First-principles data

Compound, Symmetry, System, measured, Method, Remark, Electron affinity [eV]
orthorhombic barium dichloride, "Pnma, #62", "(010) surface, t_film = 9.4 Å", -, rVV10, -, 2.11
In2AlSb3, I-4m2, "(100) surface, 9.1 Å film", -, HSE06@PBE, -, 3.65
AlGaO3, "R3c, #161", "(11-20) surface, t_film = 4.9 Å", -, DFT-PBE, -, 4.66
lithium metagermanate, "Cmc21, #36", "(100) surface, t_film = 14.4 Å", -, PBE+D3, -, 2.58
dicesium trisulfide, "Cmc21, #36", "(100) surface, t_film = 7.6 Å", -, DFT-PBEsol, -, 2.57
YNbO4, P2/c, "(001) surface, 10.5 Å film", -, HSE06@PBE, -, 2.87
ordered Mg0.5Hg0.5S0.75Se0.25, "R3m, #160", "(11-20) surface, t_film = 10.5 Å", -, PBE+D3(BJ), -, 4.48
CGe4Si3, "P3m1, #156", "(11-20) surface, t_film = 7.5 Å", -, DFT (LDA), -, 4.69
Ga2NP, R3m, "(11-20) surface, 3.6 Å film", -, PBE+D3(BJ), -, 3.41
Pb3SSeTe, P3m1, "(11-20) surface, 8.9 Å film", -, DFT-HSE06, -, 3.43
tungsten(IV) oxide, "R3m, #160", "two-dimensional structure, 1 ML", -, HSE06@PBE, "doubtful: the step to a band edge, which was taken from another method's bands, may not hold here", 4.50
Ga2AlAsSb2, P3m1, "(11-20) surface, 8.5 Å film", -, DFT (LDA), -, 4.23
ordered InTe0.5Se0.25S0.25, "Pm, #6", "two-dimensional structure, 1 ML", -, DFT (LDA), -, 4.61
Hf2Se6Zr, "P-31m, #162", "two-dimensional structure, 3 ML", -, DFT (LDA), -, 5.46
ordered LiCl0.75Br0.25, "C2/m, #12", "(010) surface, t_film = 7.3 Å", -, DFT-PBE, -, 1.86
zinc-blende CdTe, F-43m, "(110) surface, 6.8 Å film", CdTe (F-43m): electron affinity = 4.28 eV (p-type), DFT (LDA), -, 3.94
zinc silicon diphosphide, "R3m, #160", "(11-20) surface, t_film = 3.8 Å", -, DFT-PBE, -, 4.29
Sr2ZrTiO6, I4/m, "(100) surface, 8.4 Å film", -, DFT-PBE, -, 3.16
hafnium(IV) oxide, -, "thin (100)-oriented layer, ca. 9 Å thick, outermost hafnium exchanged for tin", -, DFT (LDA), -, 5.25
1T-SnSe2, P-3m1, "sheet, 2 layers", SnSe2 (P-3m1): electron affinity = 5.18 eV (n-type), PBE+D3(BJ), -, 5.28
TiSnO4, I-4m2, "(100) surface, 7.8 Å film", -, AM05, -, 4.58
aluminum(III) oxide, "R-3, #148", "(11-20) surface, t_film = 4.8 Å", Al2O3 (phase not stated): electron affinity = 1.35 eV, HSE06@PBE, -, 3.15
α-tin(II) oxide, -, "two-dimensional structure, 4 ML", "SnO (P4/nmm): electron affinity = 3.8 eV (printed film about 4 nm thick, UPS)", vdW-DF-cx, -, 3.79
wurtzite zinc monoxide, -, "(10-10) surface, t_film = 11.4 Å", electron affinity = 4.6 eV ((10-10) face), DFT-PBE, -, 4.92